{"formula": "Fe3MnB2", "sg": "Fmm2", "xc": "HSE06", "average volume per atom [A^3/atom]": 9.8}
{"formula": "Ti₃IrRhIn₃", "sg": "No. 174", "xc": "HSE06", "average volume per atom [A^3/atom]": 17.5}
{"formula": "alpha-Ti", "xc": "r²SCAN", "average volume per atom [A^3/atom]": 17.4, "expt.": "volume 17.66 Å³/atom (diffraction)"}
{"formula": "NaBaScWO₆", "sg": "No. 216", "xc": "vdW-DF2", "average volume per atom [A^3/atom]": 13.9}
{"formula": "ZnPt₂In", "sg": "No. 25", "xc": "LDA", "average volume per atom [A^3/atom]": 15.3}
{"formula": "CsK₂Al₃Bi₃H₃", "sg": "No. 146", "xc": "GGA-PBEsol", "average volume per atom [A^3/atom]": 27.1}
{"formula": "RbHS", "sg": "P21/m", "xc": "GGA-PBEsol", "average volume per atom [A^3/atom]": 25.5}
{"formula": "NaLiTeO₄", "sg": "No. 82", "case": "ε_[110] = +1.6%, uniaxial", "xc": "r²SCAN", "average volume per atom [A^3/atom]": 16.1}
{"formula": "Ge₂SnS₄", "sg": "No. 12", "xc": "HSE06", "remark": "doubtful: it relaxed to a cell whose proportions differ from the given one's by over 8%", "average volume per atom [A^3/atom]": 22.8}
{"formula": "NbIr3", "sg": "Pm-3m", "case": "+2.25% biaxial strain in the (001) plane", "xc": "GGA-PBEsol", "average volume per atom [A^3/atom]": 15.0, "expt.": "unstrained NbIr3 (Pm-3m): volume 14.72 Å³/atom (diffraction)"}
{"formula": "NaMg2InSe4", "sg": "I-42m", "xc": "vdW-DF3-opt2", "average volume per atom [A^3/atom]": 28.4}
{"formula": "ordered WSi₀.₇₅Ge₁.₂₅", "sg": "No. 44", "case": "15 GPa", "xc": "optB88-vdW", "average volume per atom [A^3/atom]": 13.9}